crystal, space group, measured, functional, formation enthalpy [eV/atom]
Li₆ZnGa₂, R3̄m, -, DFT-r2SCAN, -0.24
Sc₅Bi₄Te, I4/m, -, DFT-PBEsol, -0.84
GdHg₃, P6₃/mmc, -, DFT-r2SCAN, -0.41
BaSi (barium monosilicide), Cmcm, "formation enthalpy = -100 kJ/mol (give or take 0.03, by Knudsen effusion)", r²SCAN+rVV10, -0.56
PbTi₁₅O₃₂, P4̄m2, -, r²SCANh, -3.20
Ba(BF4)F, Pmn21, -, r²SCAN+rVV10, -3.69
NiMnIn₂O₆, P2₁/c, -, r²SCAN+U, -1.75
Pb₂HfF₈, C2/m, -, r²SCAN+rVV10, -3.26